Calculations on CaCdS2 [F-43m] with r2SCAN meta-GGA yield a crystallographic density D_x of 3.20 g/cm3, an energy relative to the most stable decomposition products of 191 meV/atom and an energy of cohesion of 3.71 eV atom⁻¹. Calculations on RbTcF5 [P4/mmm] with HSE06+D3 yield a volume per atom of 18 Å3/atom. Calculations on BrCs2I5Pd [Fmm2] with r2SCAN meta-GGA yield a calculated band gap of 0.7 eV. Calculations on AcI6Li3 [C2] with HSE06 hybrid DFT yield a calculated band gap of 4.4 eV. Calculations on RaBaFeWO6 [I-4m2] with r2SCAN+U yield an E_f of -2.6 eV atom⁻¹. With r2SCAN meta-GGA, we obtain for CoFe2KNaO5 [P21] an E_f of -1.6 eV atom⁻¹. With r2SCAN+rVV10, we obtain for CrITe2V [Pnma] a maximum on-site magnetic moment of 3.27 μ_B, a volume magnetization μ_0M of 0.53 T and an energy by which FM order is favored over the best competing order of 10.7 meV per magnetic atom. Calculations on SbScTe [P4/nmm] with r2SCAN+rVV10 yield a net spin moment of 0.0 Bohr magnetons per atom. With DFT (PBE), we obtain for Cl2INa3 [C2/c] a calculated direct band gap of 3.34 eV. Calculations on F6HgRh [R-3] with r2SCAN meta-GGA yield a volume per atom of 14 Å3/atom. With r2SCAN meta-GGA, we obtain for BiCsMg [P4/nmm] a volume per atom of 39 Å3/atom. Calculations on CoB2 [Pnma] (no spin) with r2SCAN meta-GGA yield an E_f of 0.1 eV atom⁻¹. Calculations on LaLuO3 [Cmcm] with HSE06 hybrid DFT yield a calculated direct band gap of 3.99 eV and a crystallographic density D_x of 8.39 g/cm3. In experiments on LaLuO3 (perovskite, Pnma), the optical gap is 5.6 eV. With r2SCAN meta-GGA, we obtain for UAu2Bi6 [R-3m] an E_f of -0.1 eV atom⁻¹. Calculations on K3Ca2Y3Se8 [Pm] (gap: HSE06, wavelength: 589, thickness: 500) with r2SCAN+rVV10 yield a calculated Kane parameter E_p for the transition across the lowest direct bandgap of 0.00 eV. With r2SCAN meta-GGA, we obtain for H6MgTa4 [P-1] an E_f of -0.2 eV atom⁻¹. Calculations on Br5Ho4O5Sc [P4/ncc] with HSE06 hybrid DFT (remark: 4f levels left out) yield a calculated direct band gap of 5.56 eV. With PET-MAD corrected by r2SCAN, by classical dynamics at 300 K, we obtain for CsO12Se2Ta3 [P-3m1] a linear thermal expansion coefficient at 300 K from molecular dynamics with a DFT-corrected potential of 13.2 ×10⁻⁶ K⁻¹. Calculations on Br4Ge2Sn [P-3m1] with HSE06 hybrid DFT yield a calculated band gap of 0.7 eV. With a study of an altermagnet's splitting in HSE06 (with r2SCAN's k-mesh correction), we obtain for Mn3O4 [I41/amd] a mean altermagnetic spin-splitting energy calculated with the HSE06 hybrid functional of 0.037 eV. With r2SCAN meta-GGA, we obtain for BeRu2Ti [Fm-3m] an E_f of -0.4 eV atom⁻¹. With r2SCAN meta-GGA, we obtain for TlTaF6 [Fm-3m] a volume per atom of 26 Å3/atom. Calculations on AlAu2Lu [Fm-3m] with r2SCAN meta-GGA yield a bulk elastic modulus of 121 GPa. With r2SCAN+U+rVV10, we obtain for Cl6TcW [C2] a crystallographic density D_x of 4.44 g/cm3. Calculations on CaLi4S3 [P-43m] with HSE06 hybrid DFT yield a calculated direct band gap of 2.32 eV. Calculations on orthorhombic CsPbBr3 [Pnma] with r2SCAN meta-GGA yield a volume per atom of 38 Å3/atom. Experimentally, it has a volume of 39.83 Å³/atom (diffraction). Calculations on F6Li3Lu [P-31c] with r2SCAN meta-GGA yield a crystallographic density D_x of 4.83 g/cm3 and an energy of cohesion of 5.04 eV atom⁻¹. Calculations on Pb3(PO4)2 [Cm] with r2SCAN+rVV10 yield a net spin moment of 0.0 Bohr magnetons per atom. With r2SCAN meta-GGA, we obtain for CeIr4LaP4 [P4mm] a net spin moment of 0.0 Bohr magnetons per atom. Calculations on Mn3Ni8Sb5 [Pm-3m] (transition: Curie) with PBE force theorem, mean field yield a T_C (MFA, magnetic force theorem) of 336 K. Calculations on Sm3Rh2 [R-3] with DFT (PBE) yield an E_f of -0.7 eV atom⁻¹. Calculations on ClH3Si [Cmc21] with optB86b-vdW yield an E_f of -0.3 eV atom⁻¹.